DFT results

- cubic perovskite calcium stannate: DFT (PBE) volume 13.6 Å³/atom [expt.: volume = 10.97 Å³/atom (diffraction)]
- Cs6OCl4 in R-3c, -1% uniaxial strain along [0001]: MACE-MPA-0 (machine-learned potential) energy relative to the unstrained cell 0.282 meV/atom, uniaxial stress, positive in tension -0.221 GPa
- delta-hafnium nitride: rev-vdW-DF2 volume 11.5 Å³/atom [expt.: volume = 11.53 Å³/atom (diffraction)]
- trigonal Ga₃AlAs₄ in No. 156: DFT (PBEsol) lattice constant a 4.011 Å, lattice constant c 26.41 Å, density 4.836 g/cm³, mean distance to the nearest neighbour 2.460 Å, shortest distance from Al to its first shell of neighbours 2.457 Å, longest distance from Al to its first shell of neighbours 2.469 Å
- In4Sb3As in P3m1: DFT (PBE) volume 34.8 Å³/atom
- monoclinic Y₃Ga₂Al₃N₈ in No. 8: PET-OMAD-S (machine-learned potential) volume 10.9 Å³/atom
- CuAl3 in C2/m: r2SCAN meta-GGA formation energy -0.05 eV/atom
- monoclinic SnHfSi₂O₈ in No. 5: HSE06@PBE theoretical band gap 5.17 eV
- trigonal WMoSeTe₃ in No. 156, -2.25% biaxial strain in the (0001) plane: rev-vdW-DF2 mean in-plane stress, positive in tension -4.094 GPa
- orthorhombic PZT 50/50 in No. 44: PBEsol+U hole mass (harmonic mean over directions) 0.504 m_e
- MoCo2B4 in Immm, -1.5% biaxial strain in the (010) plane: AM05 volume 7.8 Å³/atom [expt.: unstrained MoCo2B4 (Immm): volume = 8.34 Å³/atom (diffraction)]
- In2AlGaTe6 in P1: DFT (PBEsol) electron effective mass 0.15 m_e
- Ti2TaNbRu4 in P4/mmm: DFT (PBEsol) bulk modulus 250 GPa
- Hf2ZrTiN4 in P2/m, -2% biaxial strain in the (001) plane: PET-OMat-S (machine-learned potential) energy relative to the unstrained cell 11.99 meV/atom, mean in-plane stress, positive in tension -8.720 GPa
- L10 NiFe in No. 123, +1% biaxial strain in the (001) plane: DFT (PBE) volume 11.4 Å³/atom [expt.: unstrained NiFe (P4/mmm): volume = 11.49 Å³/atom (diffraction)]
- hexagonal Ag₃ClBr₂ in No. 187: PET-OMat-S (machine-learned potential) lowest optical phonon at the zone centre (negative if imaginary) -28.52 cm⁻¹